DFT results

Cd$_3$SeTe$_2$ [Cm], -1% uniaxial strain along [001]
functional: MACE-MPA-0 (machine-learned potential)
strain energy E$_s$: 0.211 meV atom⁻¹
tension-positive uniaxial stress: -0.193 GPa

Zr$_4$SiGe$_3$ [Pmm2]
functional: DFT (PBEsol)
D$_{calc}$: 6.151 g/cm3
mean nearest-neighbor separation: 2.742 angstrom
unit-cell parameter a: 3.746 angstrom
cell length b: 6.809 angstrom
c: 6.466 angstrom
average nearest-neighbor distance at the 10-coordinate Zr site: 3.074 angstrom

TaCo3 [Pm-3m], on the lattice of FeCo3
functional: DFT (PBE)
near-Fermi-level density of states (DOS, window half-width ≈ 0.2 eV): 0.789 states/eV per atom
mean Fermi speed: 3.001 10⁵ m/s
largest single-site spin moment (m$_{max}$): 0.000 μ_B

Ruddlesden–Popper Li$_2$SrNb$_2$O$_7$ [I4/mmm], +0.5% uniaxial strain along [001]
functional: DFT-LDA
hole eff. mass (directional harmonic avg.): 1.671 m_e

wurtzite magnesium telluride [P6$_3$mc], +3% biaxial strain in the (10-10) plane
functional: DFT (PBEsol)
calculated electronic band gap: 1.94 eV
experiment: unstrained MgTe (β, wurtzite, P63mc): band gap = 3.49 eV (direct)

niobium diselenide, nanosheet, on the lattice of MoSe2
functional: DFT (PBE)
remark: without LO-TO splitting
highest-frequency Γ mode without LO–TO splitting: 313 cm⁻¹

TiMoAl$_4$ [Amm2]
functional: PET-MAD-S 1.6 (machine-learned potential)
isotropic shear modulus μ (Hill approximation): 72.69 GPa
Young's modulus (Voigt–Reuss–Hill average): 181.2 GPa

SnTe, sheet, +0.75% uniaxial strain in its plane, at right angles to a shortest lattice vector
functional: DFT (PBEsol)
remark: doubtful: the k-points may have missed a band edge, or a crossing of bands
IP: 4.04 eV

spinel Sn3N4 [Fd-3m]
functional: DFT (PBE)
D$_{calc}$: 7.167 g/cm3
mean nearest-neighbor separation: 2.147 angstrom
unit-cell parameter a: 9.142 angstrom
mean radius of the first coordination shell around the tin site: 2.185 angstrom
experiment: density = 7.42 g/cm³ (γ, spinel), a = 9.014 Å (powder X-ray diffraction)

Ga$_4$SeS$_3$ [P3m1], +2.4% biaxial strain in the (0001) plane
functional: PBE+D3(BJ)
hole eff. mass (directional harmonic avg.): 0.284 m_e
mean biaxial stress (tension positive): 2.766 GPa

FePtPdNi [P2/m], +3% uniaxial strain along [100]
functional: DFT-LDA
near-Fermi-level density of states (DOS, window half-width ≈ 0.2 eV): 1.139 states/eV per atom
mean Fermi speed: 2.902 10⁵ m/s
spin polarization near the Fermi level: -59.24 %
largest single-site spin moment (m$_{max}$): 2.900 μ_B

TaVCN [P4/mmm]
functional: PET-MAD-S 1.6 (machine-learned potential)
lowest zone-centre optic mode frequency (negative when imaginary): -171.0 cm⁻¹

Sc$_2$GaAlO$_6$ [P$\bar{6}$m2], -1.2% biaxial strain in the (0001) plane
functional: DFT (PBEsol)
cell volume per atom: 10.5 Å³/atom

2H-aluminum nitride, +2.25% shear strain between [1-100] and [0001]
functional: DFT (PBEsol)
static dielectric constant ε$_0$: 8.6
experiment: unstrained AlN (wurtzite, P63mc): static permittivity = 8.5 (300 K)

W$_2$MoSi$_6$ [C222], at 10 GPa
functional: PET-OMat-S+D3(BJ) (machine-learned potential)
cell volume per atom: 12.6 Å³/atom

2H-WSSe, +1% biaxial strain in the (0001) plane
functional: PBE+D3(BJ)
cell volume per atom: 18.9 Å³/atom